DFT results

Compound, Symmetry, System, Theory, Remark, Result, measured
orthorhombic WCr3O12, No. 25, at the lattice parameters of WRe3O12, LDA, -, magnetic moment 0.00 μB/atom, -
monoclinic AuLiTe4, No. 13, -, MACE-MPA-0 (machine-learned potential), without LO-TO splitting, highest zone-center phonon 268 cm-1, -
Al2TeS, Fmmm, at 2 GPa, GGA-PBEsol, -, calculated band gap 0.00 eV, -
ZrIrSi, Pnma, -, PET-OMAD-S (machine-learned potential), -, formation energy -1.17 eV/atom, -
hexagonal KCo2In9, No. 191, "under biaxial strain of +3% in the (10-10) plane, other dimensions fixed", AM05, -, density of states within about 0.4 eV of the Fermi level 0.419 states/eV per atom, -
tetragonal BaSrZr2O6, No. 123, under biaxial strain of +1.5% in the (001) plane, GGA-PBEsol, -, lattice constant a 4.220 Å; lattice constant c 8.258 Å; density 5.685 g/cm³; mean distance to the nearest neighbour 2.255 Å; shortest distance from Sr to its first shell of neighbours 2.916 Å; longest distance from Sr to its first shell of neighbours 2.984 Å, -
Pb4SnSe5, R-3m, -, GGA-PBEsol, -, lattice constant a 4.293 Å; lattice constant c 52.61 Å; density 7.965 g/cm³; mean distance to the nearest neighbour 3.029 Å; shortest distance from Se to its first shell of neighbours 2.988 Å; longest distance from Se to its first shell of neighbours 3.053 Å, -
α-Co, No. 194, -, GGA-PBE, -, density of states within about 0.2 eV of the Fermi level 0.888 states/eV per atom; mean Fermi velocity 3.621 10⁵ m/s; spin polarisation near the Fermi level -66.26 %; largest spin moment on one atom 1.683 μB, "ordered moment = 1.71 μB (powder, for Co)"
GaAlN2, I41/amd, -, GGA-PBEsol, -, volume 8.9 Å³/atom, -
B2 ScRu, Pm-3m, -, GGA-PBE, -, density of states within about 0.2 eV of the Fermi level 0.934 states/eV per atom; mean Fermi velocity 5.160 10⁵ m/s, -
orthorhombic Cd2ZnTe3, No. 36, "under biaxial strain of +2% in the (010) plane, other dimensions fixed", GGA-PBE, -, electron effective mass 0.05 m_e, -
WSTe, P-6m2, -, PBE+D3(BJ), -, lattice constant a 3.312 Å; lattice constant c 12.97 Å; density 9.259 g/cm³; mean distance to the nearest neighbour 2.572 Å, -
trigonal VHfTaC3, No. 164, -, PET-OMat-S (machine-learned potential), without LO-TO splitting, highest zone-center phonon 692 cm-1, -
Zr2MoRu3Si3, Amm2, +1.5% biaxial strain in the (001) plane, GGA-PBEsol, -, "density of states within about 0.2 eV of the Fermi level 0.622 states/eV per atom; energy relative to the unstrained cell 7.188 meV/atom; mean in-plane stress, positive in tension 5.128 GPa", -
Si2CGe, P3m1, -, PBE+D3(BJ), -, density of states within about 0.2 eV of the Fermi level 0.257 states/eV per atom; mean Fermi velocity 5.434 10⁵ m/s, -
fcc Ti, -, -, TPSS, -, density of states within about 0.2 eV of the Fermi level 1.646 states/eV per atom; mean Fermi velocity 3.503 10⁵ m/s; shear modulus (Hill average) 40.97 GPa; Young's modulus (Hill average) 110.0 GPa; elastic constant C11 145.1 GPa; elastic constant C12 102.6 GPa, Ti (P63/mmc): shear modulus = 43.8 GPa (293 K); Ti (hcp): Young's modulus = 116 GPa (average)
rhombohedral PtCu6, No. 166, -, GGA-PBEsol, -, volume 12.1 Å³/atom, -
trigonal Ga5AlP6, No. 156, -, GGA-PBE, -, lattice constant a 3.894 Å; lattice constant c 19.07 Å; density 3.723 g/cm³; mean distance to the nearest neighbour 2.383 Å, -
trigonal Te, -, under biaxial strain of -2% in the (0001) plane, GGA-PBEsol, -, volume 30.9 Å³/atom, unstrained Te (P3221): volume = 33.77 Å³/atom (diffraction)
Sc2GaAl2N5, C2/m, -, PET-MAD-S 1.6+D3(BJ) (machine-learned potential), -, formation energy -1.55 eV/atom, -
PbCd4S4Se, I-4m2, +3% biaxial strain in the (100) plane, LDA, -, lattice constant c 31.14 Å; density 5.283 g/cm³; mean distance to the nearest neighbour 2.568 Å; shortest distance from S to its first shell of neighbours 2.523 Å; longest distance from S to its first shell of neighbours 2.823 Å; strain normal to the (100) plane -3.191 %, -
hexagonal Nb4AlC3, No. 194, -, MACE-MPA-0 (machine-learned potential), -, volume 13.1 Å³/atom, -
monoclinic Mg2C2O3Se3, No. 5, -, GGA-PBE, doubtful, electron effective mass 1.81 m_e, -
spinel FeCr2S4, Fd-3m, at 5 GPa, GGA-PBEsol, -, magnetic moment 0.29 μB/atom, "FeCr2S4 (spinel, Fd-3m) at ambient pressure: saturation moment per atom = 0.214 μB"